Formula, Symmetry, Method, Remark, Result, experiment
orthorhombic SrCaTi₂O₆, "Cmcm, orthorhombic", DFT-HSE06, -, computed minimum direct band gap 3.60 eV, -
monoclinic Zn₂SeCl₂, "C2, monoclinic", r2SCAN+rVV10, -, computed minimum direct band gap 3.07 eV, -
orthorhombic GaS, "Pnnm, orthorhombic", DFT-HSE06, -, computed minimum direct band gap 2.78 eV; density ρ 3.64 g/cc; energy above the convex hull of competing phases 64 meV/atom, "GaS (P63/mmc): smallest direct gap = 3.05 eV, density = 3.86 g/cm³ (298 K)"
AuCu3-type YPd₃, -, DFT-r2SCAN, -, Fermi velocity vF 7.14 10⁵ m/s, -
AgZr2(PO4)3, R-3c, DD-r2SCANH with spin-orbit coupling, -, computed energy band gap 7.60 eV, -
rhombohedral Ca₂La₃N₃H₄, "R-3m, rhombohedral", DFT-r2SCAN, the magnetic order is undecided, max. atomic moment 0.30 μB; saturation magnetic polarisation Js 0.02 T; spin polarization ratio at the Fermi energy (absolute value) 54 %; E(lowest non-FM order) − E(FM) 1 meV per magnetic atom, -
orthorhombic Lu₂IrPd, "Pmc2₁, orthorhombic", DFT-r2SCAN, -, computed energy band gap 0.00 eV, -
KVF6, R-3, DFT-HSE06, -, computed energy band gap 5.05 eV, -